First-principles data

formula, space group, case, theory, remark, net spin moment [μB per atom], measured
Mn3Pt2Fe3, R-3m, at 1.5 GPa, r2SCAN, not the ground state, 2.58, -
Al1 Co3 Ni3 Ru1, "R3m, rhombohedral", -, PBEsol, -, 0.68, -
Cr1 Hf3 N6 Zr2, "P2/m, monoclinic", "under uniaxial strain of +2% in the [100] direction, other dimensions fixed", r2SCAN, -, 0.18, -
MnSe, P-3m1, -, HSE06, not the ground state, 2.31, -
Ba1 O6 Rh1 S1, "P312, trigonal", [0001]–[11-20] shear strain: +0.75%, N12, -, 0.11, -
Co, Fm-3m, -, PBEsol, -, 1.58, saturation moment per atom 1.8 μB (fcc)
C4 Cr2 Nb1 Ta1, "R3m, rhombohedral", "R3m ordered phase, 20% dissimilar pairs", PBEsol, -, 0.32, -
Mn1 Nb1 O3, "R-3c, rhombohedral", ferromagnetic, BEEF-vdW, -, 0.80, -
CaCu5-type LaNi5, -, [0001]–[11-20] shear strain: +2.25%, PBEsol, -, 0.21, -
Zn2Fe3Ge, R-3m, spins parallel, MS-B86bl, -, 1.02, -
Co3 Hf2 Mn1, "P63/mmc, hexagonal", -, TM, not the ground state; doubtful: the result may owe much to the strain of another method's geometry, 0.63, -
Co3 Ga6 Ni2 Rh1, "I4/mmm, tetragonal", -1.5% (110) biaxial strain, r2SCAN, -, 0.28, -
Br4 Cr1 Li2, "C2/m, monoclinic", -, vdW-DF-C09, -, 0.00, -
Cl6 Cr1 Rb1 V1, "P-31m, trigonal", -, HSE06, -, 0.67, -
Am1 Cl2, "P21/c, monoclinic", -, BLYP+U, -, 2.33, -
Eu1 Ge2 P2, "R-3m, rhombohedral", -, rev-vdW-DF2, -, 1.40, -
Co3FeAl4, P4/mmm, -, PBEsol, -, 0.03, -
Ni3O2, Cmcm, -, SOGGA, -, 0.45, -
O3 Sr2 V1, "C2/m, monoclinic", -, r2SCAN, doubtful, 0.33, -
Sn1 U1, "R-3m, rhombohedral", -, SOGGA, -, 0.95, -
Ca3MnBi2O9, P-3m1, -, HSE06, -, 0.22, -
MnFe8Pt2Pd, Amm2, +6.75% shear strain between [001] and [010], HSE06, not the ground state, 2.49, -
Cr5Ir, P4/mmm, -3% biaxial strain in the (100) plane, PBEsol, -, 0.00, -
Hf1 Mo1 Nb1 S6, "R3, rhombohedral", -, HSE06, not the ground state, 0.33, -
Cr2NbVO8, P2/m, -, HSE06, -, 0.50, -
Gd2 S2 Te1, "P-3m1, trigonal", constrained to the Ac2S2Te lattice, PBEsol+U+SOC, -, 2.78, -
Mn3N, P6322, -0.8% biaxial strain in the (10-10) plane, r2SCAN, -, 2.30, -
Fe1 Ni4 Zn3, "P4/mmm, tetragonal", -, r²SCAN-L, -, 0.45, -
L10 FePt, "P4/mmm, tetragonal", [110]–[001] shear strain: +4.5%, PBEsol, -, 1.60, unstrained FePt (P4/mmm): net moment 1.7 μB/atom
Cr3 Fe5, "Cmmm, orthorhombic", +2% (001) biaxial strain, r2SCAN, doubtful, 0.97, -
MnFe2PtPd2, P4mm, on the lattice of MnFe2PtNi2, HSE06, -, 0.00, -
NbMnGa, I4mm, -, HSE06, doubtful, 0.69, -